| Formula | Symmetry | System | Theory | Remark | Result | experimental value |
|---|---|---|---|---|---|---|
| MnP-type PtSi | - | (0 0 1) facet, d$_{slab}$ = 8.9 Å | GGA-PBEsol | - | mean distance to the nearest neighbour 2.399 Å; distance between the film's outermost nuclei 7.891 Å; shortest distance between two atoms 2.369 Å | - |
| titanium sulfide (TiS$_2$) | P$\bar{3}$m1 | - | PBE+D3(BJ) | - | mean Fermi velocity 3.345 10⁵ m/s | - |
| ordered In$_{0.5}$Al$_{0.5}$N | I$\bar{4}$2d | (1 1 0) facet, d$_{slab}$ = 9.9 Å | r²SCAN | doubtful: it includes the strain energy of another functional's geometry | surface energy 2.04 J/m2 | - |
| trigonal Te | P3$_1$21 | (10$\bar{1}$1) facet, d$_{slab}$ = 18.9 Å | GGA-PBE | doubtful: the cells may differ in a second way, such as a distortion that only some of them made, so their differences needn't come from the stated change | surface energy 0.25 J/m2 | - |
| HfFe2 | Fd-3m | Zr substituting for Hf, 12.5% Zr | GGA-PBEsol | - | lattice constant a 6.892 Å; mean distance from the doped site to its 16 nearest neighbours 2.896 Å; change in volume per atom 0.253 % | - |
| gallium sulfide (GaS) | R$\bar{3}$m | sheet, number of layers: 3 | HSE06@PBE | - | electron affinity 3.48 eV | - |
| ZnSiSb$_2$ | R3m | (11$\bar{2}$0) facet, d$_{slab}$ = 4.3 Å | GGA-PBE | - | mean distance to the nearest neighbour 2.543 Å; distance between the film's outermost nuclei 3.181 Å; shortest distance between two atoms 2.510 Å | - |
| ordered LiCl$_{0.5}$Br$_{0.5}$ | P4/mmm | H$_\text{i}^{×}$ defect, 32-site supercell | GGA-PBE | - | net spin moment of the cell 1 μB; largest spin moment on one atom 0.218 μB | - |
| Ti$_2$CGe MAX phase | P6$_3$/mmc | Mo$_\text{Ti}$ defect, 1 out of 16 | GGA-PBE | doubtful | substitution energy 1.12 eV | - |
| HfSeTe | P2/m | - | PBE+D3(BJ) | - | lattice constant a 6.421 Å; lattice constant b 3.789 Å; lattice constant c 6.555 Å; density 8.023 g/cm³; mean distance to the nearest neighbour 2.737 Å; β of the conventional cell 92.01 ° | - |
| MoSeTe | P6$_3$mc | - | r²SCAN+rVV10 | - | calculated band gap 0.76 eV | - |
| hafnium tungsten oxide (HfWO$_4$) | Cmmm | Si$_\text{W}$ defect, 1 out of 4 | GGA-PBEsol | - | lattice constant a 6.565 Å; lattice constant b 6.475 Å; lattice constant c 3.185 Å; mean distance from the doped site to its 6 nearest neighbours 1.822 Å; change in volume per atom -4.617 % | - |
| ordered Ga$_{0.75}$Al$_{0.25}$As | P$\bar{4}$m2 | V$_\text{Ga}^{×}$ defect (site 1 of 2), referenced to the elemental phases, 32 atoms per supercell, biaxial ε$_∥$ = +1% in (001) | PET-OMAD-S (machine-learned potential) | - | formation energy 3.23 eV | - |
| rock-salt AlAs | Fm$\bar{3}$m | (1 1 0) facet, d$_{slab}$ = 13.0 Å | GGA-PBE | doubtful: it includes the strain energy of another functional's geometry | surface energy 0.63 J/m2 | - |
| rock-salt PbTe | - | - | HSEsol | - | calculated band gap 1.12 eV | band gap 0.29 eV (bulk) |
| LaCd intermetallic | - | (110) film, approximately 11 Å thick, with Zn on the outermost Cd sites | GGA-PBEsol | - | density of states within about 0.2 eV of the Fermi level 1.035 states/eV per atom | - |
| In$_3$GaN$_3$As | Pm | - | GGA-PBEsol | - | formation energy 0.05 eV/atom | - |
| cesium silver fluoride (CsAgF$_3$) | I4/mcm | Ba$_\text{Cs}$ defect, 1 out of 6 | r²SCAN+SOC | doubtful: it includes the strain energy of another functional's geometry | substitution energy -4.21 eV | - |
| ordered Ga$_{0.6}$Al$_{0.4}$Sb | - | (11-20) film, film thickness ~9 Å, {110}-oriented with respect to the parent cubic axes, P in place of the outermost Sb | PW91 | - | ionization energy 4.93 eV | - |
| Sb$_2$Se$_3$ | - | sheet | PBE+D3 | - | ionization energy 5.34 eV | - |
| rock-salt TaC | - | (0 0 1) facet, d$_{slab}$ = 6.7 Å | MACE-MPA-0 (machine-learned potential) | - | surface energy 1.99 J/m2 | TaC (phase not stated): mean surface energy 1.29 J/m² (1373 K) |
| C14 SrMg2 | P63/mmc | - | GGA-PBEsol | - | volume 30.4 Å³/atom | volume 31.40 Å³/atom (diffraction) |
| Bi3Fe2NiS8 | R3m | - | GGA-PBE | doubtful | density of states within about 0.4 eV of the Fermi level 0.680 states/eV per atom; spin polarisation near the Fermi level -6.91 %; largest spin moment on one atom 3.240 μB; energy of mixing from Bi3Fe3S8 and Bi3Ni3S8 in the R-3m structure -14.52 meV/atom | - |
| rock-salt InAs | - | (0 0 1) facet, d$_{slab}$ = 16.9 Å | rSCAN | - | density of states within about 0.2 eV of the Fermi level 0.567 states/eV per atom | - |
| AuAg intermetallic | P$\bar{6}$m2 | (11$\bar{2}$0) facet, d$_{slab}$ = 7.2 Å | GGA-PBE | doubtful: it includes the strain energy of another functional's geometry | surface energy 0.98 J/m2 | - |
| CoPtNi intermetallic | P3m1 | - | EAM (force field) | - | bulk modulus 187 GPa | - |
| zinc-blende GaSb | - | - | vdW-DF-cx | - | bulk modulus 49 GPa | bulk modulus 56 GPa (polycrystal, 298 K) |
| ordered Sc$_{0.5}$In$_{0.5}$N | I4$_1$/amd | - | LDA | - | mean electron effective mass 0.22 m_e | - |
| WMo | Cmmm | (010) surface, 18.0 Å film | r²SCAN | - | density of states within about 0.2 eV of the Fermi level 0.590 states/eV per atom | - |
| Au2InSnBi2 | R3m | As substituting for Bi (site 1 of 2), 12.5% As | GGA-PBEsol | - | density of states within about 0.4 eV of the Fermi level 0.411 states/eV per atom | - |
| scandium niobium silicide (ScNbSi$_2$) | Pmc2$_1$ | Si$_\text{i}^{×}$ defect, 32-site supercell | GGA-PBE | - | density of states within about 0.4 eV of the Fermi level 0.385 states/eV per atom | - |
| galena (PbS) | - | (1 1 0) facet, d$_{slab}$ = 8.3 Å | GGA-PBE | doubtful: it includes the strain energy of another functional's geometry | surface energy 0.34 J/m2 | - |